Computed values

At the HSE06 level, Au at the Ag position in silver tantalum chloride (AgTaCl6) [R-3] (1 in every 4 substituted) (remark: doubtful: it includes the strain energy of another functional's geometry) shows an energy of substitution of 1.49 eV. At the MS-PBEl level, a neutral Zn vacancy in magnesium zinc antimonide (Mg2ZnSb2) [P3m1] (supercell of 45 atoms) shows a calculated occupied-unoccupied gap of 0.000 eV. At the HSE06 level, a neutral F vacancy (site 3 of 3) in a sheet of tin hafnium fluoride (Sn2HfF8) (supercell of 33 atoms) shows a calculated maximum bandgap in the neighbourhood of the Fermi energy of 2.681 eV, a calculated occupied-unoccupied gap of 1.757 eV, a total spin moment per cell of 1 μB and a largest on-site spin moment of 0.132 μB. According to PBEsol, a neutral Rh vacancy (11-fold site) in HfP3Rh6Si [P-6] (supercell of 33 atoms) has a density of states within about 0.4 eV of the Fermi energy of 0.457 states/eV per atom. At the PBEsol level, I at the S position in SSe2Zn3 [Cc] (1 in every 6 substituted) shows a calculated maximum bandgap in the neighbourhood of the Fermi energy of 1.341 eV and a calculated occupied-unoccupied gap of 0.000 eV. According to PBEsol, GeRh2SiSr2 [P4mm] has a unit-cell parameter a of 4.094 Å and a c of 8.447 Å. At the HSE06 level, a neutral Al interstitial in LaAg2Al3 [P6/mmm] (36-atom cell) shows a density of states within about 0.4 eV of the Fermi energy of 0.290 states/eV per atom. At the r²SCAN level, the (10-10) surface of Mg2HfPt3 [P-3m1] (7.9 Å film) shows an E_vac − EF of 3.86 eV. At the PBEsol level, Pt at the Ti position (site 1 of 2) in C5MoSi2Ti2 [P3m1] (1 in every 8 substituted) shows a density of states within about 0.4 eV of the Fermi energy of 0.264 states/eV per atom. According to r²SCAN, intermetallic AgAl(100) [C2/m] (4.1 Å thick film) has a surface formation energy of 1.12 J/m². According to HSE06, substitutional Mo (12-fold site) in β-wolfram (1 in every 32 substituted) has a density of states within about 0.4 eV of the Fermi energy of 0.271 states/eV per atom. According to vdW-DF, orthorhombic YFO(100) (11.1 Å thick film) has a net magnetization of 0.66 μ_B/atom. At the LDA level, SSbSc4SeTe [P2/m] shows a density of states within about 0.4 eV of the Fermi energy of 0.468 states/eV per atom and a largest normal-mode wavenumber at the simulation cell's Brillouin-zone center of 342.6 cm-1. At the PET-OMat-S (machine-learned potential) level, AuB2CuS4 [P1] shows an incompressibility of 54 GPa. According to r2SCAN+D3(BJ), zirconium tantalum platinum selenide (ZrTa2Pt2Se10) [P3m1] has a density of states within about 0.4 eV of the Fermi energy of 0.288 states/eV per atom. According to r2SCAN+D4, NiAs-type aluminium phosphide(11-20) (5.4 Å thick film) has an E_vac − EF of 5.69 eV. According to r²SCAN, Y2Pd9Te [P4/mmm] has a unit-cell parameter a of 4.079 Å and a c of 12.26 Å. According to LDA, a neutral Ir vacancy in intermetallic TaRu3IrCo3 [P-4m2] (supercell of 32 atoms) has a density of states within about 0.4 eV of the Fermi energy of 1.305 states/eV per atom. According to optB88-vdW, the (10-10) facet of lanthanum aluminum antimonide (La6AlSb2) [P-62m] (14.7 Å thick film) has an E_vac − EF of 2.87 eV. According to r²SCAN, a neutral S vacancy (site 10 of 10) in hafnium tin platinum sulfide (HfSn2Pt2S10) [P3m1] (45-atom supercell, referenced to the pure elements) (remark: doubtful: it includes the strain energy of another functional's geometry) has an energy of formation of 4.30 eV. At the r²SCAN level, the (101) surface of La2Pd2O5 [P42/m] (8.5 Å film) shows an EA of 3.75 eV. According to PBEsol, a neutral Ru vacancy (next to 9 Al, 1 Ni and 4 Ru) in intermetallic Ru3NiAl6 [Amm2] (30-atom supercell, referenced to the pure elements) has an energy of formation of 1.94 eV. At the HISS level, intermetallic Lu5Ir2(001) [C2/c] (3.5 Å thick film) shows a density of states within about 0.2 eV of the Fermi energy of 0.809 states/eV per atom. At the r²SCAN level, intermetallic ZrScAl6 [Fm-3m] shows a density of 3.632 g/cm³, an average nearest-neighbor distance of 2.888 Å, a unit-cell parameter a of 8.169 Å, an average distance from Sc to its 12 nearest neighbors of 2.888 Å and an average distance from Zr to its 12 nearest neighbors of 2.888 Å. At the HSE06 level, the (11-20) surface of AlSnO3 [P-31m] (5.0 Å film) shows a valence band maximum below the vacuum level of 7.65 eV. According to SCAN+rVV10, a (110) film of intermetallic MgYAuCu (thickness ≈ 7 Å) (remark: doubtful) has a density of states within about 0.2 eV of the Fermi energy of 0.461 states/eV per atom. According to r2SCAN+D3(BJ), the (010) surface of BaIr2Sn2 [Fddd] (8.6 Å film) has a surface formation energy of 1.26 J/m². According to PBEsol, a neutral Pd vacancy (next to 3 In and 9 Pd) in intermetallic Pd5In [R32] (24-atom supercell, Pd-rich conditions) has an energy of formation of 1.07 eV. According to HSE12s, a sheet of Sn2TeS6 [P-31m] (1 layer) has a valence band maximum below the vacuum level of 6.53 eV. When GeS (Pnma) is measured, the band gap is 1.6 eV (nanostructure, 60 layers, absorption edge). According to PBE0@PBE, a sheet of orthorhombic germanium(II) sulfide (1 monolayer) has a calculated band gap of 3.09 eV. According to r²SCAN, Ag2Cu3Al2 [C2/m] has a unit-cell parameter a of 9.281 Å, a b-axis lattice constant of 3.011 Å, a c of 7.009 Å, a density of 7.829 g/cm³, an average nearest-neighbor distance of 2.548 Å and a lattice angle β of the conventional cell of 94.46 degrees. At the HSE06 level, a neutral O interstitial in BaLaPd2As2 [P-3m1] (24-atom cell, from the pure elements) (remark: doubtful: it includes the strain energy of another functional's geometry) shows an energy of formation of -2.19 eV.